At the DFT (r2SCAN) level, trigonal Si$_2$GeSn [P3m1] (remark: doubtful: the gap is so narrow that the bands may be crossed or inverted) shows a calculated smallest direct gap of 0.081 eV. According to PET-OMat-S+D3(BJ) (machine-learned potential), cubic RhCsRb$_2$F$_6$ [Fm$\bar{3}$m] has a volume of 21.1 Å³/atom. At the DFT-PBEsol level, η-AuSn4 [Ccce] (-0.8% biaxial strain in the (010) plane) shows a calculated band gap of 0.00 eV. At the DFT-PBEsol level, monoclinic Hf$_2$HgZnLa$_2$As$_6$ [Pm] (remark: doubtful: the cell and its end members may not have kept one structure) shows an energy of mixing from LaZnHfAs3 and LaHgHfAs3 in the P21/m structure of 10.80 meV/atom. According to DFT (r2SCAN), hexagonal SnCsCO$_3$F [P$\bar{6}$m2] (remark: without LO-TO splitting) has a highest zone-center phonon of 1427 cm-1. According to DFT (r2SCAN), trigonal Zn$_5$Cd$_3$S$_8$ [P3m1] has a lowest optical phonon at the zone centre (negative if imaginary) of 23.77 cm⁻¹, a lattice thermal conductivity across the c axis at 300 K of 7.950 W/(m K) and a mean lattice thermal conductivity at 300 K with a single isotope of each element of 7.216 W/(m K). According to r2SCAN-L, Heusler Ru$_2$VSi (under 2.5 GPa) (remark: not the ground state) has a magnetic moment of 0.25 μB/atom. According to DFT (r2SCAN), rhombohedral WCd$_2$MgO$_6$ [R3] (shear strain of +3% between the [0001] and [11$\bar{2}$0] directions) has a mean distance to the nearest neighbour of 1.988 Å and a shortest distance from Mg to its first shell of neighbours of 2.036 Å. Measurements on MgO (rocksalt, Fm-3m) find a highest zone-centre phonon of 401 cm⁻¹ (powder, IR absorption). According to DFT (r2SCAN), MgO [R3m] (remark: without LO-TO splitting) has a highest zone-center phonon of 660 cm-1. According to DFT (r2SCAN), rhombohedral CaBa$_4$Se$_5$ [R$\bar{3}$m] has a volume of 34.5 Å³/atom. At the DFT-PBEsol level, rhombohedral CdCN$_2$ [R$\bar{3}$m] (shear strain of +1.5% between the [0001] and [11$\bar{2}$0] directions) shows a lowest optical phonon at the zone centre (negative if imaginary) of 187.7 cm⁻¹. According to DFT (r2SCAN), monoclinic PtLi$_2$Rb$_2$O$_4$ [C2/m] has a mean distance from the Rb site to its 8 nearest neighbours of 2.921 Å. At the DFT-PBEsol level, orthorhombic HfSn$_3$O$_8$ [Immm] shows a volume of 12.3 Å³/atom. At the DFT (r2SCAN) level, rhombohedral ZnMg$_3$O$_4$ [R$\bar{3}$m] shows a calculated band gap of 4.12 eV. At the DFT-PBEsol level, Hg3ZnS3Te [Pm] (remark: without LO-TO splitting) shows a highest zone-center phonon of 303 cm-1. At the DFT (r2SCAN) level, antiperovskite InCo$_3$N (remark: doubtful) shows a volume of 11.2 Å³/atom. According to hybrid DFT (HSE06), AlPbO3 [P-31m] (-0.5% uniaxial strain along [11-20]) has a lattice constant a of 5.041 Å, a lattice constant c of 6.685 Å, a density of 6.390 g/cm³, a mean distance to the nearest neighbour of 1.928 Å, a shortest distance from Pb to its first shell of neighbours of 2.063 Å and a longest distance from Pb to its first shell of neighbours of 2.064 Å. At the DFT-PBEsol level, triclinic Al$_2$Ag$_2$Se$_2$TeS [P1] shows a calculated band gap of 1.19 eV. At the TASK level, trigonal YKSe$_2$ [P$\bar{3}$m1] shows a calculated band gap of 3.27 eV. At the DFT-PBEsol level, tetragonal Li$_4$K$_4$Se$_3$S [I4mm] (remark: doubtful) shows a hole mass (harmonic mean over directions) of 0.989 m_e. At the DFT-PBEsol level, CsKBr2 [R-3m] (at 3 GPa) shows a volume of 34.8 Å³/atom. At the hybrid DFT (HSE06) level, trigonal ZrCrAs$_2$ [P$\bar{3}$m1] shows a volume of 18.8 Å³/atom. At the DFT-PBEsol level, orthorhombic NiTiB$_4$ [Cmmm] shows a bulk modulus of 253 GPa. At the r2SCAN+SOC level, rhombohedral Na$_3$RbCs$_2$As$_2$ [R$\bar{3}$m] shows a volume of 40.2 Å³/atom.